## YPSe3S (P-1)
r2SCAN+rVV10 results
mean Bader charge on yttrium atoms: 1.98 e
mean Bader charge on phosphorus atoms: 0.74 e
mean Bader charge on selenium atoms: -0.60 e
mean Bader charge on sulfur atoms: -0.92 e

## monoclinic SiAs
r2SCAN+rVV10 results
electron band mass: 0.40 m_e

## CuBaS3 (P21, #4)
r2SCAN+rVV10 results
elastic stiffness C46: -4.5 GPa

## CuCeCaSe3 (Cmcm, #63)
r2SCAN+rVV10 shifted to the HSE06 gap results
index of refraction for a-polarized light (589 nm): 2.60
refractive index n along [010] at λ = 589 nm: 2.54
refractive index n_c at 589 nm: 2.62

## Ag5LaSe4 (Immm, #71)
r2SCAN meta-GGA results
electronic DOS at the Fermi energy: 0.003 per eV per atom

## InCuTe2 (Pmn21, #31)
r2SCAN+rVV10 results
imaginary part of the interband dielectric function at 3 eV: 9.1
imaginary part of the interband dielectric function at 5 eV: 8.6

## CeCsP2S6 (P21/c, #14)
r2SCAN+rVV10 results
average volume of cesium atoms by Bader partitioning: 37.4 Å³
average volume of cerium atoms by Bader partitioning: 20.3 Å³
average volume of phosphorus atoms by Bader partitioning: 10.6 Å³
average volume of sulfur atoms by Bader partitioning: 29.6 Å³

## MnB2 (Pmmn, #59)
r2SCAN meta-GGA results
average volume per atom: 7.8 Å³ per atom
observed: MnB2 (P6/mmm): volume = 7.92 Å³/atom (diffraction)

## BiSnRb2 (Pbcm, #57)
r2SCAN+rVV10 results
average volume of rubidium atoms by Bader partitioning: 31.1 Å³
average volume of tin atoms by Bader partitioning: 42.9 Å³
average volume of bismuth atoms by Bader partitioning: 54.0 Å³

## In2Li3 (R-3m, #166)
r2SCAN meta-GGA results
real part ε_1 of the complex permittivity for 633 nm light: 5.9
absorptive part ε_2 of the complex permittivity for 633 nm light: 17

## KTaSi3O9 (P-6c2)
r2SCAN shifted to the HSE06 gap results
direct-transition absorption onset at α = 1 × 10⁴ cm⁻¹: 6.08 eV
computed absorption onset energy minus bandgap: 0.02 eV
direct-transition absorption onset at α = 10 × 10⁴ cm⁻¹: 6.28 eV
α_direct at λ = 589 nm: 0.00 per μm
limiting efficiency of a 0.5-micrometre-thick solar cell based on the direct absorption spectrum: 0.0 %

## Rb2CrCl4 (Cmce)
HSE06 hybrid DFT results
computed direct gap E_g^dir: 2.96 eV

## Sn2CuPd9 (P4/mmm, #123)
r2SCAN meta-GGA results
average volume per atom: 15.4 Å³ per atom

## Sn3MgCs2Se8 (P212121, #19)
r2SCAN+rVV10 results
computed minimum direct band gap with spin-orbit coupling: 1.59 eV
observed: band gap = 1.92 eV (orthorhombic)

## MgTaN2 (I41/amd)
r2SCAN meta-GGA results
real part ε_1 of the complex permittivity for 633 nm light: 1.1
absorptive part ε_2 of the complex permittivity for 633 nm light: 1.1

## CuPr4O7 (C2/m, #12)
HSE06 hybrid DFT results
remark: 4f levels left out
computed direct gap E_g^dir: 3.40 eV

## Al12Ga6Ag (R-3, #148)
r2SCAN meta-GGA results
bare plasma frequency ω_pl: 6.40 eV
root-mean-square Fermi velocity: 8.59 ×10⁵ m/s
ρ·λ: 11.0 ×10⁻¹⁶ Ω m²
ω_p,min: 6.02 eV
maximum plasma energy ħω_p: 6.58 eV
electrical resistivity times electron mean free path (ρ·λ) for transport along the best axis: 10.5 ×10⁻¹⁶ Ω m²

## V4SrRb2O12 (P4/nbm, #125)
r2SCAN meta-GGA results
average volume of rubidium atoms by Bader partitioning: 25.8 Å³
average volume of strontium atoms by Bader partitioning: 16.9 Å³
average volume of vanadium atoms by Bader partitioning: 7.8 Å³
average volume of oxygen atoms by Bader partitioning: 18.0 Å³

## PtRhNiMo (I-4m2, #119)
r2SCAN meta-GGA results
mean Bader charge on molybdenum atoms: 1.08 e
mean Bader charge on nickel atoms: 0.03 e
mean Bader charge on rhodium atoms: -0.33 e
mean Bader charge on platinum atoms: -0.78 e

## IrAsTe4 (P2/m, #10)
r2SCAN+rVV10 results
number of electrons in occupied 5s states per Te atom: 1.9
centre of gravity of the occupied Te 5s states with respect to the Fermi energy: -11.60 eV
number of electrons in occupied 5p states per Te atom: 4.0
centre of gravity of the occupied Te 5p states with respect to the Fermi energy: -3.43 eV

## V2KRbCs2O7 (C2/m, #12)
r2SCAN meta-GGA results
average volume of cesium atoms by Bader partitioning: 33.8 Å³
average volume of rubidium atoms by Bader partitioning: 25.9 Å³
average volume of potassium atoms by Bader partitioning: 20.4 Å³
average volume of vanadium atoms by Bader partitioning: 7.7 Å³
average volume of oxygen atoms by Bader partitioning: 18.5 Å³

## K2NaMnF6 (I4/mmm)
r2SCAN+U results
electron band mass: 5.00 m_e

## BaXe5F22As2 (Fmmm, #69)
r2SCAN meta-GGA results
number of electrons in occupied 5p states per Ba atom: 6.0
occupied Ba 5p band centre relative to the VBM: -9.55 eV
number of electrons in occupied 4s states per As atom: 0.6
occupied As 4s band centre relative to the VBM: -9.51 eV
number of electrons in occupied 4p states per As atom: 0.9
occupied As 4p band centre relative to the VBM: -5.72 eV

## MoRbF6 (Immm, #71)
r2SCAN+U results
m_e* along a: 22 m_e
electron effective mass along b: 25 m_e